RuNi4Al5(101) slab [P4/m, tetragonal], film thickness 10.7 Å by DFT (PBEsol) -> surface energy γ 2.41 J/m2
Au2AgIn [I-4m2], (100) surface, 4.1 Å film by DFT (PBEsol) -> surface energy γ 0.95 J/m2
Pt7Cu [Fm-3m], Ag substituting for Pt (next to 12 Pt), 1 in 28 by rMS-RPBEl -> average DOS within approximately ±0.4 eV of the Fermi level 1.124 states/eV per atom
TiPtNiZn [I-4m2, tetragonal] by r2SCAN+rVV10 -> mean magnitude of the group velocity on the Fermi surface 1.887 10⁵ m/s
Fe7Rh [R-3m], neutral Fe vacancy (next to 13 Fe and 1 Rh), 32-atom cell by DFT (r2SCAN) -> average displacement of first-nearest-neighbor atoms away from the defect site -0.037 Å, largest displacement magnitude among host-lattice atoms 0.122 Å
Cu5Al4 [I4/mmm, tetragonal] by DFT (r2SCAN) -> unit-cell parameter a 7.886 Å, c 3.721 Å, ρ 6.109 g cm⁻³, average distance from each atom to its closest neighbor 2.540 Å, minimum interatomic distance 2.512 Å
MgScHf, (100) film, about 8 Å thick, with Ag for the outermost Mg by DFT (LDA) -> work function Φ 3.17 eV
Nb2Co3Sn, (10-10) surface slab, with a thickness of about 9 Å, orientation given in the ordered crystal's own axes by HSE03+SOC -> calculated E_g 0.00 eV
Y2Rh3Au [R-3m], neutral Y vacancy, 24-atom cell, from the pure elements by hybrid DFT (HSE06) (remark: doubtful: it includes the strain energy of another functional's geometry) -> formation energy 1.96 eV
SrPdP(001) slab [P213, cubic], film thickness 9.5 Å by DFT (PBEsol) -> calculated E_g 0.00 eV
Pd2Au3CuSn6 [C2/m, monoclinic] by r2SCAN+SOC -> average DOS within approximately ±0.4 eV of the Fermi level 0.339 states/eV per atom
Mg2Ag3In [Cmmm, orthorhombic], neutral silver-site vacancy (next to 6 Ag, 3 In and 5 Mg), calculated in a cell of 36 atoms by HISS -> average DOS within approximately ±0.4 eV of the Fermi level 0.201 states/eV per atom
Sc2Ni3Sn2 [R3m, rhombohedral], neutral scandium-site vacancy (13-fold site), calculated in a cell of 28 atoms by DFT (r2SCAN) -> average displacement of first-nearest-neighbor atoms away from the defect site -0.037 Å, largest displacement magnitude among host-lattice atoms 0.105 Å
CuFeSb [R3m, rhombohedral] by DFT (PBEsol) -> unit-cell parameter a 4.060 Å, c 19.86 Å
W2Cr, (101) surface slab, film thickness ~12 Å, {310}-oriented with respect to the parent cubic axes by HISS -> calculated E_g 0.00 eV
W2SeTe3 [P2/m, monoclinic], 2D sheet, number of layers: 1 by rVV10 -> enthalpy of formation 0.02 eV/atom
Ca2SnO4 [Pbam, orthorhombic] by rigid-ion Morse (force field) -> atomic volume 13.2 Å³ per atom; vs measured: volume 13.02 Å³/atom (diffraction)
HfSiO4 [I41/amd, tetragonal], ruthenium substituting for hafnium, 1 in every 8 substituted by DFT (PBEsol) -> substitution energy 11.12 eV
Nb3Rh(110) slab [Fm-3m, cubic], film thickness 6.8 Å by hybrid DFT (HSE06) -> average DOS within approximately ±0.2 eV of the Fermi level 0.802 states/eV per atom
HfPd2Cu [P4/mmm], (110) surface, 4.7 Å film by DFT (PBEsol) (remark: doubtful) -> average DOS within approximately ±0.2 eV of the Fermi level 0.429 states/eV per atom
4H-SnS2 [P63mc], Au substituting for Sn, 1 in 18 by HISS -> calculated electronic gap between occupied and empty levels 1.403 eV, net spin magnetisation per cell 1 μ_B, largest local magnetic moment (spin contribution) 0.283 μ_B
Sr2Zr3O8 [C2/m] by rigid-ion Morse (force field) -> G_H 39.69 GPa, VRH-averaged elastic modulus E 105.1 GPa, Poisson's ratio (Voigt–Reuss–Hill average) 0.324, aggregate compressional wave velocity V_P 5.733 km/s, transverse wave speed c_T in a polycrystalline solid 2.926 km/s, elastic Debye temperature θ_D 388.2 K
La3FeGa3Ge2 [P31m, trigonal], neutral gallium-on-germanium antisite, 27-site supercell, all Δμ = 0 relative to the elemental phases by DFT (r2SCAN) (remark: doubtful: the cells may be in different spin or electronic states, so their differences needn't come from the stated change) -> formation energy 0.56 eV
CoNiCu3Al5(110) slab [P4mm, tetragonal], film thickness 6.2 Å by PBEsol+SOC (remark: doubtful) -> average DOS within approximately ±0.2 eV of the Fermi level 0.423 states/eV per atom